Simulation summary

With LAK, we obtain for Bi-V (remark: doubtful: it includes the strain energy of another functional's geometry) a relative energy E$_{rel}$ (reference: C2/m structure) of 184.9 meV/atom. Calculations on zeta phase FeZn$_{13}$ (+2% (001) biaxial strain) with DFT-PBE yield a net spin moment of 0.04 μ_B/atom. Calculations on rhombohedral Na$_{3}$H$_{6}$TaO$_{7}$ (R3, No. 146) (+2.4% biaxial strain in (0001), no Poisson relaxation) with DFT-HSE06 yield a calculated energy gap of 5.78 eV. Calculations on rhombohedral Ga$_{2}$NP (R3m, No. 160) (uniaxially strained by -2.4% along [0001]) with DFT (LDA) yield an atomic volume of 15.2 Å^3/atom. Calculations on monoclinic In$_{2}$GaSb$_{3}$ (Cm, No. 8) with LAK (remark: doubtful: the gap is so narrow that the bands may be inverted) yield an average electron effective mass of 0.02 m0. Calculations on Ni2P2S3Se3 (R3) with rev-vdW-DF2 yield a max. atomic spin moment m$_{s}$ of 0.966 μ_B. Calculations on Pb4C3Ge (P-4m2) (+1% biaxial strain in the (001) plane) with DFT-r2SCAN yield an atomic volume of 22.0 Å^3/atom. Calculations on monoclinic Cr$_{2}$VTe$_{4}$ (C2/m, No. 12) (-1% (001) biaxial strain) with DFT (LDA) yield a calculated energy gap of 0.00 eV. With PBE+D3(BJ), we obtain for monoclinic LiGaCl$_{4}$ (C2/m, No. 12) a calculated energy gap of 3.23 eV. Calculations on rhombohedral Ni$_{3}$SO$_{6}$ (R3, No. 146) with DFT-PBEsol (remark: not the ground state) yield an average electron effective mass of 3.49 m0. With DFT-PBE, we obtain for InGa2Sb3 (I-4m2) (remark: doubtful) a C$_{44}$ of 28.24 GPa, a Poisson's ratio ν$_{H}$ in the Hill approximation of 0.277, a Vickers hardness (empirical model) of 3.296 GPa, a polycrystalline longitudinal elastic wave velocity v$_{l}$ of 3.660 km s⁻¹, a transverse sound velocity v$_{t}$ of the polycrystalline aggregate of 2.032 km s⁻¹ and a Debye characteristic temperature from elastic data of 211.3 K. Calculations on rock-salt SnSb (+2.4% biaxial strain in (001), no Poisson relaxation) with LDA (VWN) yield an average DOS within approximately ±0.2 eV of the Fermi level of 0.496 states/eV per atom and a ⟨v$_{F}$⟩ of 12.76 10⁵ m/s. When SrZrO3 (Pnma) is measured, the volume is 13.79 Å³/atom (diffraction). Calculations on SrZrO3 (Imma) with rigid-ion Morse (force field) yield an atomic volume of 14.1 Å^3/atom. Calculations on orthorhombic W$_{2}$MoO$_{9}$ (Cmmm, No. 65) (+3.6% biaxial strain in (001), no Poisson relaxation) with HSE06@PBE yield a calculated energy gap of 1.78 eV. Calculations on calcium ruthenium tin oxide (Ca₂RuSnO₆) (P4/mmm) with SCAN (remark: doubtful: it includes the strain energy of another functional's geometry) yield a heat of formation of -2.13 eV/atom. With DFT-PBE, we obtain for TaNbO5 (P2/m) (+1.5% biaxial strain in the (001) plane) (remark: doubtful) a harmonic mean of the directional hole effective masses of 5.896 m0.